hexagonal cadmium(II) telluride(10-10) slab [P63mc, no. 186], t_film = 15.9 Å
functional: PBEsol
mean distance to the nearest neighbour: 2.768 Å
distance between the film's outermost nuclei: 13.72 Å
shortest distance between two atoms: 2.691 Å

AlN [F-43m], (110) surface, 4.6 Å film
functional: PBE+D3(BJ)
ionization energy: 5.02 eV
measured: AlN (P63mc): ionisation energy 9.5 eV (air-exposed epitaxial film, unchanged after sputter and anneal, synchrotron ARUPS)

Ba3W2O9 [R-3c, no. 167], Pb_Ba, 1 out of 6
functional: LDA
lattice constant a: 10.02 Å
lattice constant c: 13.70 Å
mean distance from the doped site to its 12 nearest neighbours: 2.888 Å
change in volume per atom: -0.413 %

TaNbAl6 [C2/m, no. 12], Ga_Al (next to 8 Al, 2 Nb and 2 Ta), 1 out of 18
functional: PBEsol
density of states within about 0.4 eV of the Fermi level: 0.169 states/eV per atom

Janus SnSSe [P3m1], sheet, 4 layers
functional: r2SCAN+rVV10
remark: doubtful
ionization energy: 6.71 eV

Ge2Si3 [R3m, no. 160], neutral Si_Ge (site 1 of 4), in the germanium-rich limit, using a cell of 40 atoms
functional: PET-OMat-S (machine-learned potential)
formation energy: -0.08 eV

wurtzite zinc monoselenide(10-10) slab [P63mc, no. 186], t_film = 7.0 Å
functional: HSE06@PBE
calculated smallest direct gap: 2.751 eV
measured: bulk ZnSe (wurtzite, P63mc): band gap 2.8 eV

InGa3SbAs3 [Amm2]
functional: PBE
density: 5.174 g/cm³
mean distance to the nearest neighbour: 2.567 Å
lattice constant a: 4.226 Å
lattice constant b: 8.489 Å
lattice constant c: 12.00 Å
mean distance from Sb to its 4 nearest neighbours: 2.680 Å

Cs6InAs3(010) slab [P21/m, no. 11], t_film = 12.9 Å
functional: PBE
mean distance to the nearest neighbour: 3.230 Å
distance between the film's outermost nuclei: 14.27 Å
shortest distance between two atoms: 2.656 Å

cubic double perovskite strontium chromium rhenium oxide
functional: SCAN
remark: doubtful: it includes the strain energy of another functional's geometry
formation energy: -2.64 eV/atom

Al2ZrO5 [Cmcm, no. 63]
functional: rigid-ion Morse (force field)
shear modulus (Hill average): 76.13 GPa
Young's modulus (Hill average): 202.7 GPa
highest zone-centre vibration of the computed cell: 1025 cm⁻¹
Poisson's ratio (Hill average): 0.331
longitudinal speed of sound in a polycrystal: 8.509 km/s
transverse speed of sound in a polycrystal: 4.274 km/s

Al6SbAs5 [P31m, no. 157]
functional: PBEsol
lattice constant a: 7.037 Å
lattice constant c: 6.681 Å
density: 3.815 g/cm³
mean distance to the nearest neighbour: 2.476 Å
shortest distance between two atoms: 2.446 Å

antimony(III) sulfide (Sb2S3) [Pnma, no. 62]
functional: PBE+D3(BJ)
density: 4.819 g/cm³
mean distance to the nearest neighbour: 2.544 Å
lattice constant a: 11.16 Å
lattice constant b: 3.841 Å
lattice constant c: 10.92 Å
mean distance from S to its nearest neighbour: 2.549 Å
measured: density 4.63 g/cm³ (stibnite, specific gravity of mineral), a = 11.284, b = 3.822, c = 11.203 Å (diffraction, on the paper's own axes)

In3GaN4 [P3m1, no. 156], neutral Ga_i, 32-atom supercell
functional: PBE
largest shift of a host atom: 0.191 Å

VW3(010) slab [Cmmm, no. 65], t_film = 4.4 Å
functional: PBEsol
surface energy: 3.42 J/m2

NbMoSe4 [Cm, no. 8]
functional: PBE+D3(BJ)
lattice constant a: 12.47 Å
lattice constant b: 3.356 Å
lattice constant c: 5.816 Å
density: 6.972 g/cm³
mean distance to the nearest neighbour: 2.545 Å
β of the conventional cell: 98.84 °

hafnium(IV) silicate (HfSiO4) [P2, no. 3]
functional: r2SCAN
volume: 15.3 Å³/atom
measured: HfSiO4 (I41/amd): volume 10.73 Å³/atom (diffraction)

TlGaSSe [P-6m2], As substituting for S, 1 in 8
functional: HSE03
remark: doubtful
net spin moment of the cell: 0.939 μB

rhombohedral dibismuth tritelluride, isolated sheet, thickness 1 layer
functional: HSE06@PBE
calculated band gap: 1.45 eV
measured: Bi2Te3 (rhombohedral tetradymite, R-3m): band gap 0.14 eV (film, 10 layers, 300 K, ARPES)

2H-WSSe, isolated sheet, thickness 1 layer
functional: HSE06@PBE
remark: doubtful
ionization energy: 5.27 eV

rock-salt calcium monoselenide(110) slab, t_film = 6.2 Å
functional: PBE0@PBE
calculated smallest direct gap: 2.886 eV
measured: bulk CaSe (NaCl structure, Fm-3m): smallest direct gap 4.9 eV (2 K, at X)

PtNiSi2, slab cut parallel to the (010) plane, slab thickness of about 11 Å, indexed in the ordered cell, Si atoms nearest the surface replaced with Ge
functional: PBEsol
work function: 4.75 eV

Cd5S4Se(11-20) slab [R3m, no. 160], t_film = 6.2 Å
functional: AM05
ionization energy: 5.66 eV

HfZr2Ni3Al3 [Amm2, no. 38]
functional: PBE
formation energy: -0.65 eV/atom